CaV$_2$O$_6$ (C2/m, monoclinic); DFT-PBEsol (remark: doubtful); unit cell dimension a: 10.61 Å [experiment: a = 10.049, b = 3.671, c = 7.033 Å (powder XRD, on the paper's own axes)]